DFT results

Formula  Space group  System  Theory  Remark  Result  measured
TiTaCN  R3m  -  rev-vdW-DF2  -  electronic DOS in a window of about ±0.2 eV centered on the Fermi energy 0.341 states/eV per atom; mean Fermi velocity ⟨v_F⟩ 6.557 10⁵ m/s  -
TaNbC2  R-3m  +3% uniaxial strain along [11-20], other dimensions held  DFT (PBE)  -  electronic DOS in a window of about ±0.2 eV centered on the Fermi energy 0.352 states/eV per atom; mean Fermi velocity ⟨v_F⟩ 7.232 10⁵ m/s; strain energy 17.83 meV/atom; uniaxial tensile stress (negative in compression) 16.36 GPa  -
GaPNSb  P3m1  -  DFT-LDA  -  electronic DOS in a window of about ±0.2 eV centered on the Fermi energy 0.263 states/eV per atom; mean Fermi velocity ⟨v_F⟩ 11.69 10⁵ m/s  -
Ni3Cu5  Cm  +2.25% biaxial (001) strain at constant perpendicular cell length  DFT (PBEsol)  doubtful  electronic DOS in a window of about ±0.2 eV centered on the Fermi energy 0.817 states/eV per atom; strain energy 13.05 meV/atom  -
L12 Pd3Fe  -  -  DFT-LDA  -  electronic DOS in a window of about ±0.2 eV centered on the Fermi energy 0.986 states/eV per atom; mean Fermi velocity ⟨v_F⟩ 2.780 10⁵ m/s; DOS spin polarization near E_F -46.92 %; highest spin magnetic moment among all atomic sites 3.155 μB  ordered moment = 2.7 μB (Cu3Au type, for Fe)
TiCrAlC  P-3m1  -1% isotropic strain within the (0001) plane  DFT (PBEsol)  -  electronic DOS in a window of about ±0.2 eV centered on the Fermi energy 0.488 states/eV per atom  -
B2 YZn  Pm-3m  -  DFT (PBE)  doubtful  electronic DOS in a window of about ±0.2 eV centered on the Fermi energy 1.140 states/eV per atom; mean Fermi velocity ⟨v_F⟩ 3.027 10⁵ m/s  -
MoSiC2  P3m1  at 12 GPa  r2SCAN meta-GGA  -  electronic DOS in a window of about ±0.2 eV centered on the Fermi energy 0.413 states/eV per atom  -
SnNbMoSe6  P3m1  at 4 GPa  DFT (PBE)  -  electronic DOS in a window of about ±0.2 eV centered on the Fermi energy 0.385 states/eV per atom  -
Zr2Nb3C2N3  I4mm  -1.5% biaxial strain in the (100) plane  DFT (PBE)  -  electronic DOS in a window of about ±0.2 eV centered on the Fermi energy 0.385 states/eV per atom; strain energy 8.245 meV/atom; average in-plane stress (tensile positive) -7.660 GPa  -
RhCo4Ni  Cm  +3% biaxial strain in the (001) plane  DFT (PBE)  -  electronic DOS in a window of about ±0.2 eV centered on the Fermi energy 1.063 states/eV per atom; DOS spin polarization near E_F -61.03 %; highest spin magnetic moment among all atomic sites 1.773 μB; strain energy 18.74 meV/atom; average in-plane stress (tensile positive) 7.904 GPa  -
SiC  P-6m2  -  DFT (PBE)  -  electronic DOS in a window of about ±0.2 eV centered on the Fermi energy 0.286 states/eV per atom; mean Fermi velocity ⟨v_F⟩ 10.77 10⁵ m/s; relative energy E_rel (reference: P3m1 structure) 1297 meV/atom  -
TiTaO4  I-4m2  +3% uniaxial strain along [100]  DFT-LDA  -  electronic DOS in a window of about ±0.2 eV centered on the Fermi energy 0.527 states/eV per atom; DOS spin polarization near E_F 37.30 %; highest spin magnetic moment among all atomic sites 0.356 μB  -
Mn2PAs  Pmc21  -  DFT (PBE)  -  electronic DOS in a window of about ±0.2 eV centered on the Fermi energy 0.524 states/eV per atom; DOS spin polarization near E_F -51.30 %; highest spin magnetic moment among all atomic sites 1.707 μB  -
Pb4C3Ge  P-4m2  at 2 GPa  rSCAN  doubtful  electronic DOS in a window of about ±0.2 eV centered on the Fermi energy 0.162 states/eV per atom  -
Ti2CrN3  P-3m1  +2.25% [1-100]/[0001] shear strain  DFT-LDA  -  electronic DOS in a window of about ±0.2 eV centered on the Fermi energy 0.594 states/eV per atom; DOS spin polarization near E_F 27.61 %; highest spin magnetic moment among all atomic sites 1.980 μB  -
CoNi2Al  R-3m  cell parameters taken from CoCu2Al  DFT-LDA  -  electronic DOS in a window of about ±0.2 eV centered on the Fermi energy 1.045 states/eV per atom; mean Fermi velocity ⟨v_F⟩ 2.762 10⁵ m/s; DOS spin polarization near E_F -48.06 %; highest spin magnetic moment among all atomic sites 1.674 μB  -
NiAg2In  P3m1  at 6 GPa  RPBE  -  electronic DOS in a window of about ±0.2 eV centered on the Fermi energy 0.570 states/eV per atom; mean Fermi velocity ⟨v_F⟩ 5.310 10⁵ m/s  -
Mn3AlC  Pm-3m  -  DFT (PBE)  -  electronic DOS in a window of about ±0.2 eV centered on the Fermi energy 0.783 states/eV per atom; DOS spin polarization near E_F -41.07 %; highest spin magnetic moment among all atomic sites 1.237 μB  ordered moment = 1.25 μB (perovskite type, for Mn)
delta-NbN  -  -  DFT-LDA  -  electronic DOS in a window of about ±0.2 eV centered on the Fermi energy 0.426 states/eV per atom; mean Fermi velocity ⟨v_F⟩ 9.121 10⁵ m/s; G_VRH 143.9 GPa; E_Hill 380.0 GPa; elastic stiffness c11 755.2 GPa; elastic stiffness c12 150.8 GPa  shear modulus = 165 GPa (Voigt average of elastic constants measured by neutron scattering), Young's modulus = 360 GPa (cubic, 298 K), C11 = 608 GPa (295 K, neutron scattering), C12 = 134 GPa (295 K, neutron scattering)
PdCo2Ni  Pmm2  -  DFT (PBE)  -  electronic DOS in a window of about ±0.2 eV centered on the Fermi energy 1.041 states/eV per atom; mean Fermi velocity ⟨v_F⟩ 2.739 10⁵ m/s; DOS spin polarization near E_F -72.12 %; highest spin magnetic moment among all atomic sites 1.871 μB  -
TiTaSi2  Pmm2  -  SCAN  -  electronic DOS in a window of about ±0.2 eV centered on the Fermi energy 0.496 states/eV per atom; mean Fermi velocity ⟨v_F⟩ 5.368 10⁵ m/s  -
Re3B  Cmcm  ε_[010] = +3%, uniaxial  DFT-LDA  -  electronic DOS in a window of about ±0.2 eV centered on the Fermi energy 0.552 states/eV per atom  -
MgGaCH  P4/mmm  cell parameters taken from MgAlCH  DFT (PBE)  -  electronic DOS in a window of about ±0.2 eV centered on the Fermi energy 0.117 states/eV per atom  -
antiperovskite Cr3GaN  -  ε_[111] = +1.5%, uniaxial  DFT-LDA  -  electronic DOS in a window of about ±0.2 eV centered on the Fermi energy 0.957 states/eV per atom; strain energy 1.867 meV/atom; uniaxial tensile stress (negative in compression) 3.790 GPa  -
TaSiC2  P63mc  -  DFT (PBEsol)  -  electronic DOS in a window of about ±0.2 eV centered on the Fermi energy 0.365 states/eV per atom  -
CoPt2NiSi4  Pm  +6.75% [001]/[010] shear strain  r2SCAN meta-GGA  -  electronic DOS in a window of about ±0.2 eV centered on the Fermi energy 0.248 states/eV per atom  -
Ni2PI  P-6m2  -  vdW-DF-cx  -  electronic DOS in a window of about ±0.2 eV centered on the Fermi energy 0.815 states/eV per atom; mean Fermi velocity ⟨v_F⟩ 3.417 10⁵ m/s; G_VRH 15.90 GPa; E_Hill 45.26 GPa; elastic stiffness c11 132.9 GPa; elastic stiffness c12 98.54 GPa  -
ordered CdTe0.75Se0.25  -  nanosheet  DFT (PBE)  -  electronic DOS in a window of about ±0.2 eV centered on the Fermi energy 0.215 states/eV per atom  -
TiCoSi4  F222  at 20 GPa  LDA (VWN)  -  electronic DOS in a window of about ±0.2 eV centered on the Fermi energy 0.626 states/eV per atom  -
B2 ScAg  -  -  rev-vdW-DF2  -  electronic DOS in a window of about ±0.2 eV centered on the Fermi energy 0.822 states/eV per atom  -
Ba2NbZrO6  P4/mmm  -  SCAN  -  electronic DOS in a window of about ±0.2 eV centered on the Fermi energy 0.228 states/eV per atom  -